DFT results

DFT (LDA) run on SrTaNb2O6 (Amm2) finished: longest distance from O to its first shell of neighbours = 2.164 Å
DFT-PBE run on HfTiS2Se2, 2D sheet, +2.4% uniaxial strain along the shortest lattice vector finished: ionization energy = 5.53 eV
DFT-PBEsol run on GaAl7 (Cmmm), -3% uniaxial strain along [010] finished: volume = 16.2 Å³/atom
DFT-PBEsol run on Sn4Te3Se (R3m), constrained to the Ge4Te3Se lattice finished: calculated band gap = 0.00 eV
HSE06@PBE run on InGa3S4 (P3m1), on the lattice of InGa3Se4 finished: calculated band gap = 1.35 eV
DFT (r2SCAN) run on tetragonal PbTiO3 finished: energy relative to the Pm-3m structure = -21.30 meV/atom
DFT-PBEsol run on TiHf2VO8 (P2) finished: mean distance from the V site to its 6 nearest neighbours = 1.935 Å
DFT-PBE run on Ba2CaTi3O9 (P4/mmm) finished: formation energy = -3.09 eV/atom
DFT (r2SCAN) run on WSiC2 (P63mc), -3% biaxial strain in the (0001) plane, other dimensions held finished: density of states within about 0.2 eV of the Fermi level = 0.408 states/eV per atom
DFT-PBEsol run on BO2N (Pmm2) finished: calculated band gap = 0.32 eV
PET-OMAD-S (machine-learned potential) run on B31 NiSi, at a pressure of 15 GPa (remark: without LO-TO splitting) finished: highest zone-center phonon frequency = 444 cm-1; vs lab value: NiSi (Pnma): highest zone-centre phonon 398 cm⁻¹ (film, Raman scattering at room temperature)
RPBE run on ScNbH2 (Pmmm), +2.4% uniaxial strain along [100] finished: density of states within about 0.2 eV of the Fermi level = 0.479 states/eV per atom, mean Fermi velocity = 3.068 10⁵ m/s
DFT-PBE run on Mg4I5Br3, 2D sheet finished: ionization energy = 6.52 eV
HSEsol run on Ga4Al4P3As5 (Pm) finished: calculated smallest direct gap = 1.813 eV
DFT (r2SCAN) run on In4TeSeS2, 2D sheet, +1% in-plane uniaxial strain perpendicular to the shortest lattice vector finished: mean electron effective mass = 0.22 m_e
DFT-PBE run on NaLaHf2O6 (Fm-3m), at 12 GPa finished: shear modulus (Hill average) = 102.2 GPa, Young's modulus (Hill average) = 264.8 GPa, elastic constant C11 = 450.1 GPa, elastic constant C12 = 98.61 GPa, elastic constant C44 = 69.95 GPa